Calculated properties

According to PET-OMAD-S (machine-learned potential), AlCu2GaS4 (I-4) (-2% (001) biaxial strain) has a volume of 18 Å³/atom.
At the MACE-MPA-0 (machine-learned potential) level, HfO4W (Pc) (-0.75% (100) biaxial strain) shows a volume of 12 Å³/atom.
According to r²SCAN+D4, ordered Mg0.5Zn0.5O (P-3m1) has a volume of 9 Å³/atom.
At the PBE+D3(BJ) level, NaCl-type barium monoselenide shows a volume of 36 Å³/atom. As measured, it has a volume of 35.94 Å³/atom (diffraction).
At the GFN1-xTB (tight binding) level, ordered Zr0.2Ti0.8N (Immm) shows a volume of 9 Å³/atom.
At the DFT (PBEsol) level, NiPdSi2 (P21) shows a volume of 13 Å³/atom.
At the DFT (r2SCAN) level, InGaAs2 (P3m1) shows a volume of 26 Å³/atom.
At the DFT (PBE) level, Al2LuO6Y (P-3m1) shows a volume of 12 Å³/atom.
At the SevenNet-0 (machine-learned potential) level, LiNbO3-type MgTiO3 (R3c) shows a volume of 11 Å³/atom. Experiment gives MgTiO3 (R-3) a volume of 10.26 Å³/atom (diffraction).
According to PET-OMAD-S (machine-learned potential), CaPbPd2Zr (Cmmm) (under 1 GPa) has a volume of 20 Å³/atom.
According to DFT (LDA), tungsten(IV) sulfide (P42/mnm) has a volume of 18 Å³/atom. In experiments on WS2 (R3m), the volume is 17.74 Å³/atom (diffraction).
According to PBE+D3(BJ), VPt3Se8 (P-3m1) has a volume of 20 Å³/atom.
At the MACE-MPA-0+D3(BJ) (machine-learned potential) level, CuAu-ordered AISe (+3% (110) biaxial strain) shows a volume of 28 Å³/atom. In experiments on unstrained AgInSe2 (I-42d), the volume is 27.27 Å³/atom (diffraction).
At the PET-OMat-S (machine-learned potential) level, Mg2WGeO6 (R3) shows a volume of 12 Å³/atom.
At the DFT (PBE) level, Cd2ZnSSe2 (I-4m2) shows a volume of 26 Å³/atom.
At the AM05 level, ordered Sc0.75Al0.25N (C2/m) shows a volume of 11 Å³/atom.
According to MACE-MPA-0 (machine-learned potential), C4Mo3NbTa4 (Pm) has a volume of 13 Å³/atom.
At the PBE+U level, RbZnCrF6 (Imma) shows a volume of 16 Å³/atom.
At the PET-OMat-S (machine-learned potential) level, HfO6Pb2Ti (P4mm) (+2% (001) biaxial strain) shows a volume of 14 Å³/atom.
According to PET-MAD-S 1.6 (machine-learned potential), Ge5Sn7 (Cm) has a volume of 30 Å³/atom.
At the DFT (PBEsol) level, HfO5W (Pmn21) shows a volume of 14 Å³/atom.
At the DFT (PBE) level, O6RuSr2Zr (I4/m) shows a volume of 13 Å³/atom.
At the CHGNet 0.3.0 (machine-learned potential) level, defect chalcopyrite zinc gallium sulfide shows a volume of 22 Å³/atom.
At the PET-OMat-S (machine-learned potential) level, ordered Zr0.5Ti0.5O2 (P2/c) (-1.2% (001) biaxial strain) shows a volume of 13 Å³/atom.